| compound | symmetry | system | measured | method | remark | result |
|---|---|---|---|---|---|---|
| ReWSe4 | - | ultrathin sheet | - | WC | - | density of states within about 0.2 eV of the Fermi level 0.300 states/eV per atom |
| WPN3 | Amm2 | - | - | DFT (PBEsol) | - | volume 13 Å³/atom |
| SnHfS4 | - | sheet, on the lattice of SnPtS4 | - | optB88-vdW | doubtful: the gap is so narrow that the bands may be inverted | hole mass (harmonic mean over directions) 0.317 m_e |
| SnSiO4 | Cc | - | - | DFT (PBEsol) | - | electron effective mass 0.54 m_e |
| AlB3N4 | P3m1 | +1% biaxial strain in the (11-20) plane | - | GW (G0W0 from PBE) | - | computed smallest direct gap 6.370 eV |
| Sr3GaPO7 | P63mc | - | - | DFT (PBE) | - | volume 17 Å³/atom |
| NaC | I41/acd | - | volume 18.12 Å³/atom (diffraction) | DFT (PBEsol) | - | volume 18 Å³/atom |
| Co3PdSi4 | R3 | - | - | SevenNet-l3i5 (machine-learned potential) | - | volume 12 Å³/atom |
| TiPS3 | R-3 | under biaxial strain of +2% in the (0001) plane | - | PBE+D3(BJ) | - | density of states within about 0.2 eV of the Fermi level 0.467 states/eV per atom; spin polarisation near the Fermi level 4.12 %; largest spin moment on one atom 0.486 μB; energy relative to the unstrained cell 6.242 meV/atom; mean in-plane stress, positive in tension 2.820 GPa |
| VNbO4 | Cmmm | - | - | r2SCAN meta-GGA | - | density of states within about 0.2 eV of the Fermi level 0.406 states/eV per atom; spin polarisation near the Fermi level 82.56 %; largest spin moment on one atom 1.628 μB |
| Sn3As2 | Pn-3m | at 0.5 gigapascals | - | DFT (PBEsol) | - | volume 30 Å³/atom |
| HfSiC2 | R3m | constrained to the TiSiC2 lattice | - | PET-MAD-S 1.6 (machine-learned potential) | - | lowest optical phonon at the zone centre (negative if imaginary) 128.4 cm⁻¹ |
| WO2 | I41/amd | - | WO2 (δ, P21/c): density 10.82 g/cm³ (theoretical (X-ray) density) | r2SCAN meta-GGA | - | density 11.03 g/cm³; mean distance to the nearest neighbour 1.988 Å; lattice constant a 3.974 Å; lattice constant c 8.230 Å; mean distance from the W site to its 6 nearest neighbours 2.026 Å |
| lacunar spinel V4GaS8 | F-43m | [001] axis strained by +2.4%, remaining dimensions unchanged | unstrained V4GaS8 (F-43m): band gap 0.2 eV (single crystal, 300 K, extrapolation of the optical conductivity edge) | DFT-LDA | - | computed band gap 0.0 eV |
| Fe2CoNi | P4/mmm | - | - | DFT-LDA | doubtful: it includes the strain energy of another functional's geometry | formation energy 0.1 eV/atom |
| LiBaLaTeO6 | F-43m | at 8 gigapascals | - | DFT (PBE) | doubtful | hole mass (harmonic mean over directions) 1.209 m_e |